DFT results

Formula, Space group, Case, Functional, Remark, Theoretical band gap [eV], lab value
In2AlSb3, I4/mmm, -, DFT-HSE06, -, 0.00, -
trirutile Bi2MgO6, -, -, WC, -, 0.00, "band gap = 1.8 eV (approximate, n-type conducting)"
In2Sb2B3N7, No. 44, on the lattice of In2Al2B3N7, DFT-HSE06, -, 0.00, -
GeClBr, No. 12, at 6 GPa, DFT-HSE06, -, 2.79, -
LaScO3, P3m1, -, DFT-HSE06, -, 5.13, LaScO3 (Pnma): band gap = 6.0 eV (onset of optical conductivity)
GaIn4B2P7, No. 44, +3% biaxial strain in the (010) plane, mTASK, -, 1.14, -
GaN, No. 194, -, r²SCAN+rVV10, -, 1.74, "GaN (2H, P63mc): band gap = 3.39 eV (300 K)"
Cu4CaSb12, No. 204, -, DFT-PBEsol, -, 0.00, -
In2Zn, No. 225, -, AM05, -, 0.00, -
GaCoB2O6, No. 148, no spin, DFT-HSE06, -, 4.26, -
CGe14Si, No. 156, -, DFT-HSE06, -, 0.00, -
Hg2Cd3Se4Te, Imm2, on the lattice of Hg2Zn3Se4Te, DFT-HSE06, -, 0.80, -
Ga5N2PSb2, No. 160, at 2.5 GPa, DFT-r2SCAN, -, 0.00, -
C18H16S2, No. 14, -, rVV10, -, 2.56, -
Co2Fe3Mn, No. 6, -, PBEsol+DMFT, -, 0.00, -
AgCuF2, No. 51, -, PBEsol+D3, doubtful: it relaxed to a cell whose proportions differ from the given one's by over 8%, 0.00, -
Co3PdNi4, C2/m, +2% biaxial strain in the (100) plane, DFT-r2SCAN, -, 0.00, -
In3Pd2Y3, No. 189, -2.4% biaxial strain in the (0001) plane, DFT-HSE06, -, 0.00, -
Ir4MoHf5, No. 123, -, DFT-r2SCAN, -, 0.00, -
Pt2VZrSe8, No. 10, -, DFT-r2SCAN, -, 0.00, -
Al3InP2SbAs, No. 8, +1% biaxial strain in the (100) plane, DFT-HSE06, -, 1.53, -
C4H6O2S2, No. 2, at 4.5 GPa, HSE06+D3, -, 3.66, -
wurtzite MnTe, -, -, LAK, not the ground state, 0.64, "MnTe (P63mc): band gap = 2.4 eV (film, UV-Vis absorption)"
K2NbCl2Br4, C2/m, at 1 GPa, DFT-PBEsol, -, 0.00, -
C8H6CrSe4, No. 2, -, GW (G₀W₀@r²SCAN), -, 2.79, -
NdPd2Ge2, I4/mmm, -, DFT-HSE06, -, 0.00, -
GaAu2Sb2, No. 36, -, HSEsol, -, 0.00, -
MgReF6, R-3, at 10 GPa, GW (G₀W₀@r²SCAN), -, 5.83, -
MoFeMn2O6, No. 146, -, DFT-HSE06, "doubtful: the run may have ended in a false, metastable or unconverged electronic or spin state", 0.72, -
CdZnCs4Sb2H2, No. 6, -1% uniaxial strain along [001], DFT-HSE06, -, 1.92, -
VRh, Pmma, -, DFT-r2SCAN, -, 0.00, -
Zn7Ba2Ge, No. 115, on the lattice of Ba2Zn7Cd, vdW-DF-C09, -, 0.00, -